Computed values

| Formula | Space group | Case | Functional | Remark | V/N [Å^3/atom] | experiment |
|---|---|---|---|---|---|---|
| B1 NbC | - | - | DFT-r2SCAN | - | 11 | volume 11.16 Å³/atom (diffraction) |
| BaCaMg₄Sb₄ | Cmme | 2 + 2 superlattice | DFT-PBEsol | - | 29 | - |
| CVMo | P3m1 | 1 + 1 superlattice | PET-MAD-S 1.6 (machine-learned potential) | - | 12 | - |
| ZrTiTa₂V₄Ge₄ | Pmm2 | 2 + 2 superlattice | PET-OMat-S (machine-learned potential) | - | 16 | - |
| IrRuO₄ | P2₁ | 2 + 2 superlattice | DFT-r2SCAN | - | 10 | - |
| La₂NiPtGe₄ | Amm2 | 1 + 1 superlattice | DFT-HSE06 | - | 20 | - |
| K₂Na₂PoTe | P4/nmm | 2 + 2 superlattice | DFT-PBEsol | - | 35 | - |
| YTaS₄ | P2/m | - | r2SCAN+D3(BJ) | - | 23 | - |
| Nb₄MoCo₃ | P4/mmm | - | DFT-PBEsol | - | 14 | - |
| K2Au4AsP | Pc | 2 + 2 superlattice | DFT-HSE06 | doubtful | 33 | - |
| Hf₃Zr₃FeSe₂ | P6̄2m | 1 + 1 superlattice | DFT-r2SCAN | - | 19 | - |
| ZrVCN | Pmma | - | SevenNet-0 (machine-learned potential) | - | 11 | - |